LDA run on CoNiGeSi (space group Pmmm, #47), at 6 GPa finished: density of states within about 0.2 eV of the Fermi level = 0.555 states/eV per atom, mean Fermi velocity = 4.747 10⁵ m/s
PBE run on ordered ZnS0.5Se0.5 (space group R3m, #160) finished: volume = 21.9 Å³ per atom
PBEsol+D3(BJ) run on gold (Au) finished: density of states within about 0.2 eV of the Fermi level = 0.279 states/eV per atom, mean Fermi velocity = 13.51 10⁵ m/s
LDA run on ordered Sn0.5Si1.5Ge3Pb (space group P31m, #157), -2.4% equibiaxial strain in (0001) finished: mean in-plane stress, positive in tension = -3.639 GPa
MACE-MPA-0 (machine-learned potential) run on WMoO6 (space group P4/mmm), P4/mmm order with 67% unlike pairs finished: volume = 14.3 Å³ per atom
PBEsol run on wurtzite beryllium selenide, +1.5% equibiaxial strain in (0001) finished: volume = 17.4 Å³ per atom
PET-MAD-S 1.6 (machine-learned potential) run on ordered InP0.5Sb0.5 (space group R3m, #160) (remark: without LO-TO splitting) finished: top optical phonon = 297 cm⁻¹
HSE06 run on ScSbSe2Te, sheet, +2% biaxial strain in its plane finished: calculated band gap = 1.13 eV
PBE run on RhCo (space group P-6m2, #187) finished: density of states within about 0.2 eV of the Fermi level = 1.042 states/eV per atom, mean Fermi velocity = 3.721 10⁵ m/s, spin polarisation near the Fermi level = -28.90 %, largest spin moment on one atom = 2.022 μB
spline MEAM (force field) run on open-framework silicon (Si24) finished: transverse speed of sound in a polycrystal = 4.633 km/s, elastic Debye temperature = 559.3 K [measured: Si (Fd-3m): transverse speed of sound 5.34 km/s; Si (phase not stated): Debye temperature 658 K (1 to 100 K, calorimetric)]
LDA run on MgHfSb2 (space group R-3m, #166) finished: energy of formation = -0.36 eV per atom
PBEsol run on VCd2Ge (space group P4/mmm, #123) finished: net moment = 0.48 μB per atom
PBE run on Hg2AsF (space group R3m) finished: density of states within about 0.2 eV of the Fermi level = 0.236 states/eV per atom, mean Fermi velocity = 4.591 10⁵ m/s
MEAM (force field) run on MnCo3Ni (space group R3m) finished: volume = 11.2 Å³ per atom
GFN1-xTB (tight binding) run on Ga3P2As (space group F222, #22) finished: volume = 23.0 Å³ per atom
LDA run on ZrSnS4 (space group P2/m), +2% uniaxial strain along [001], other dimensions held finished: lowest optical phonon at the zone centre (negative if imaginary) = 39.81 cm⁻¹
PBEsol run on MnGaSe2I (space group P2/m, #10), in the unit cell of MnGaSe2Br finished: density of states within about 0.2 eV of the Fermi level = 0.386 states/eV per atom, spin polarisation near the Fermi level = 3.68 %, largest spin moment on one atom = 3.704 μB
PBEsol run on AgIn5Te8 (space group C2), at 1 GPa finished: longest distance from In to its first shell of neighbours = 2.859 Å, change in volume = -3.317 %
PBE run on LaNiSnH2 (space group P63/mmc), +1.5% uniaxial strain along [0001] finished: calculated band gap = 0.00 eV
SevenNet-l3i5 (machine-learned potential) run on HfTi2SiO8 (space group Pmmm, #47) finished: shear modulus (Hill average) = 101.5 GPa, Young's modulus (Hill average) = 265.0 GPa, Poisson's ratio (Hill average) = 0.306, longitudinal speed of sound in a polycrystal = 8.064 km/s, transverse speed of sound in a polycrystal = 4.265 km/s, elastic Debye temperature = 644.6 K
revPBE+D3(BJ) run on Zn6S2Se3Te (space group P3m1, #156), +3% shear deformation between [0001] and [1-100] finished: mean electron mass = 0.13 electron masses
PBEsol run on barium nickel fluoride (BaNiF4) (space group Cmc2_1, #36), uniaxially strained by +0.75% along [100] finished: lattice constant a = 4.167 Å, lattice constant b = 14.34 Å, lattice constant c = 5.731 Å, density = 5.274 g/cm³, mean distance to the nearest neighbour = 2.082 Å, shortest distance from Ba to its first shell of neighbours = 2.604 Å [measured: BaNiF4 (Cmc21): a = 4.159, b = 14.492, c = 5.808 Å (296 K, diffraction, on the paper's own axes)]
PBE run on LSO (Lu2SiO5) (space group P2_1/c, #14) finished: hole mass (harmonic mean over directions) = 2.148 m_e
RPBE run on ordered W0.5Mo0.5S3 (space group Amm2, #38) (remark: doubtful: it includes the strain energy of another functional's geometry) finished: energy of formation = -0.12 eV per atom